ScGaAlN3 (11-20) surface (P3m1), 9.7 Å thick
functional: HSE03
computed smallest direct gap: 2.787 eV

W2S3Se (Pmc21), 2D sheet, layer count 1
functional: HSEsol
computed smallest direct gap: 2.378 eV

Ga2SeS (P3m1), 2D sheet, 2L
functional: HSE06@PBE
computed smallest direct gap: 2.554 eV

zirconium titanate (ZrTiO4) (C2/m), (100) face, 6.1 Å thick
functional: DFT-PBEsol
computed smallest direct gap: 3.697 eV
experiment: bulk ZrTiO4 (alloy, Pbcn): band gap = 3.65 eV (diffuse reflectance at room temperature)

BaLaGaO4 (100) surface (I4mm), 4.0 Å thick
functional: PBE0@PBE
computed smallest direct gap: 4.749 eV

GaVS4 (Cmcm)
functional: DFT-PBE
computed smallest direct gap: 0.560 eV

Sb2SeTe2 (C2/m), (010) surface, 8.4 Å film
functional: DFT-PBEsol
computed smallest direct gap: 0.523 eV
experiment: bulk Sb2SeTe2 (alloy, R-3m): band gap = 0.42 eV (98 K, FTIR)

Ca2PI (11-20) surface (R-3m), 12.9 Å thick
functional: DFT-r2SCAN
computed smallest direct gap: 1.832 eV

Ga4AlAs5 (11-20) surface (Cm), 6.0 Å thick
functional: HSE06@PBE
computed smallest direct gap: 1.166 eV
experiment: Al0.2Ga0.8As (alloy, F-43m): band gap = 1.76 eV (film, low temperature, -400 mV bias, photocurrent onset)

claudetite I (arsenic trioxide), 2D sheet, 2L
functional: PBE+D3(BJ)
computed smallest direct gap: 4.173 eV
experiment: bulk As2O3 (monoclinic, P21/c): band gap = 4.0 eV

brucite (MgH2O2), 2D sheet, layer count 1
functional: HSE06@PBE
computed smallest direct gap: 4.958 eV

PbFCl-type BaFCl
functional: PBE0@PBE
computed smallest direct gap: 7.659 eV

Cs2Ga2Br3Cl3 (110) surface (Fmm2), 11.3 Å thick
functional: DFT-HSE06
computed smallest direct gap: 1.783 eV

γ-lithium aluminate (001) surface, 6.3 Å thick
functional: WC
computed smallest direct gap: 3.822 eV

GeSiN2O (P21)
functional: PBE0@PBE
computed smallest direct gap: 6.039 eV

cubic aluminum nitride (110) surface (F-43m), 13.9 Å thick
functional: DFT-HSE06
computed smallest direct gap: 4.101 eV
experiment: AlN (F-43m): smallest direct gap = 5.93 eV (film, spectroscopic ellipsometry)

cadmium chloride (CdCl2) (R-3m)
functional: DFT-HSE06
computed smallest direct gap: 4.837 eV
experiment: band gap = 6.4 eV (single crystal, near-normal-incidence reflectance)

W4SSe7 (Cm), 2D sheet, layer count 1
functional: rev-vdW-DF2
computed smallest direct gap: 1.604 eV

wurtzite beryllium telluride (11-20) surface, 4.0 Å thick
functional: DFT-HSE06
computed smallest direct gap: 3.766 eV
experiment: bulk BeTe (F-43m): smallest direct gap = 4.1 eV (298 K)

antimony trisulfide (Sb2S3) (Pnma)
functional: DFT (LDA)
computed smallest direct gap: 1.054 eV
experiment: smallest direct gap = 1.72 eV (single crystal, direct, optical absorption)

β-GaAlO3 (100) surface, 11.8 Å thick
functional: HSE06@PBE
computed smallest direct gap: 4.738 eV
experiment: GaAlO3 (alloy, R-3c): band gap = 6.45 eV (film, XPS energy-loss onset)

3R-tungsten disulfide (R3m), 2D sheet, layer count 1
functional: DFT (LDA)
computed smallest direct gap: 1.905 eV
experiment: bulk WS2 (3R, R3m): smallest direct gap = 2.06 eV (77 K, A exciton transition energy, exciton binding not added)

cadmium tetraphosphide (CdP4) (P21/c), (010) face, 5.1 Å thick
functional: revPBE+D3(BJ)
remark: doubtful: the cells may differ in a second way, such as a distortion that only some of them made, so their differences needn't come from the stated change
computed smallest direct gap: 0.726 eV
experiment: bulk CdP4 (monoclinic, P21/c): band gap = 1.15 eV (polycrystal, thermal gap from electrical measurements, resistivity and Hall constant)

GeSb2STe3 (R3m)
functional: DFT-HSE06
remark: doubtful: the gap is so narrow that the bands may be crossed or inverted
computed smallest direct gap: 0.046 eV

O3-type sodium cobalt oxide (11-20) surface, 8.8 Å thick
functional: DFT-PBE
remark: doubtful: the gap is so narrow that the bands may be crossed or inverted
computed smallest direct gap: 0.047 eV

sodium bismuth sulfide (NaBiS2) (R-3m), (11-20) face, 8.0 Å thick
functional: LAK
computed smallest direct gap: 2.396 eV
experiment: NaBiS2 (alloy, Fm-3m): band gap = 1.4 eV (nanostructure, optical absorption)

PtPdSe2S2 (001) surface (P21/c), 8.4 Å thick
functional: TPSS
remark: doubtful: the gap is so narrow that the bands may be crossed or inverted
computed smallest direct gap: 0.417 eV

ZrHfO4 (P21/m), (010) surface, 3.4 Å film
functional: HSE06@PBE
computed smallest direct gap: 6.293 eV

cadmium stannate (Cd2SnO4), (010) slab, ~10 Å thick, outermost Cd replaced by Ge
functional: HSE06@PBE
computed smallest direct gap: 3.104 eV

strontium nitride fluoride (Sr2NF), (11-20) slab, ≈8-Å-thick layer, film plane {110} in the underlying cubic frame, outermost F exchanged for Br
functional: DFT-HSE06
computed smallest direct gap: 1.562 eV

indium(III) bromide (InBr3) (C2/m)
functional: HSE06@PBE
computed smallest direct gap: 3.569 eV

YScInN3, (010) slab, around 7 Å in thickness, indices relative to the ordered structure's axes, outermost Y exchanged for Al
functional: DFT-HSE06
computed smallest direct gap: 1.859 eV